* Sr2Ge [Fm-3m], -0.5% uniaxial strain along [111]: GGA-PBEsol volume per atom 36 Å³ per atom [lab value: unstrained Sr2Ge (Pnma): volume = 33.67 Å³/atom (diffraction)]
* ordered AcAl0.5In0.5Te2 [Pm, No. 6]: r2SCAN meta-GGA directionally averaged hole effective mass (harmonic mean) 0.320 m_0, highest Gamma-point phonon wavenumber of the calculated cell 275.9 cm-1, energy of mixing ΔE_mix (reference states: AcAlTe2 and AcInTe2, both in space group P21/m) 7.797 meV atom⁻¹